DFT results

Q: What does GGA-PBEsol give for TaW5Mo [Fmm2]?
A: The cell volume per atom is 15.9 A^3/atom.

Q: What does GGA-PBEsol give for MgAs3P [Pc]?
A: The cell volume per atom is 22.1 A^3/atom.

Q: What does r2SCAN+D3(BJ) give for monoclinic SiGeS2Se2 [P21]?
A: The cell volume per atom is 25.6 A^3/atom.

Q: What does r²SCAN give for hexagonal Co6ScGe6 [P6/mmm]?
A: The cell volume per atom is 12.8 A^3/atom.

Task: estimate the SCAN result for cubic Cd7MgSi4 [P-43m].
Answer: cell volume per atom 21.5 A^3/atom

Task: estimate the GGA-PBEsol result for trigonal Al3Cu2 [P-3m1].
Answer: cell volume per atom 14.5 A^3/atom

Q: What does GGA-PBEsol give for Na2LiMoO3F3 [R3]?
A: The cell volume per atom is 12.4 A^3/atom.

Q: What does SevenNet-0 (machine-learned potential) give for tetragonal In2CuMn [P4/mmm]?
A: The cell volume per atom is 17.5 A^3/atom.

Q: What does MACE-MPA-0 (machine-learned potential) give for monoclinic ZrMg2O4 [C2/m]?
A: The cell volume per atom is 13.5 A^3/atom.

Q: What does GGA-PBEsol give for Co4Ni3Pt2Cu [Cm]?
A: The cell volume per atom is 11.6 A^3/atom.

Q: What does MACE-MPA-0 (machine-learned potential) give for monoclinic Al5Zn [P2/m]?
A: The cell volume per atom is 16.3 A^3/atom.

Task: estimate the GGA-PBEsol result for monoclinic Ta2Te5Se3 [Pm].
Answer: cell volume per atom 26.2 A^3/atom

Task: estimate the HSE06 result for triclinic GaAlInAs2Sb [P1].
Answer: cell volume per atom 26.6 A^3/atom

Q: What does HSE06 give for cubic AlBa3O [Pm-3m]?
A: The cell volume per atom is 32.8 A^3/atom.

Q: What does GGA-PBEsol give for La3AgO6 [P2/m]?
A: The cell volume per atom is 15.1 A^3/atom.

Task: estimate the AM05 result for cubic Li2O [Fm-3m].
Answer: cell volume per atom 8.1 A^3/atom
When it is measured, the volume is 8.26 Å³/atom (diffraction).

Q: What does PET-OMat-S (machine-learned potential) give for orthorhombic InCuSrS3 [Cmcm]?
A: The cell volume per atom is 21.2 A^3/atom.

Task: estimate the MACE-MPA-0 (machine-learned potential) result for orthorhombic Cu2AgAsSe2S2 [Fmm2].
Answer: cell volume per atom 21.7 A^3/atom

Task: estimate the SevenNet-0 (machine-learned potential) result for trigonal La2Sr [P-3m1].
Answer: cell volume per atom 42.5 A^3/atom

Task: estimate the PET-MAD-S 1.6 (machine-learned potential) result for tetragonal Pb3SnF12 [P4/mmm].
Answer: cell volume per atom 22.4 A^3/atom

Q: What does PET-OMat-S (machine-learned potential) give for tetragonal NiCuTi4 [P4/mmm]?
A: The cell volume per atom is 15.0 A^3/atom.

Q: What does MACE-MPA-0 (machine-learned potential) give for TiV2Mn [Immm]?
A: The cell volume per atom is 13.4 A^3/atom.

Q: What does HSE06 give for tetragonal GaSrBa2O [P4/mmm]?
A: The cell volume per atom is 30.6 A^3/atom.

Q: What does r²SCAN give for orthorhombic Co3MoW2 [Pmm2]?
A: The cell volume per atom is 13.0 A^3/atom.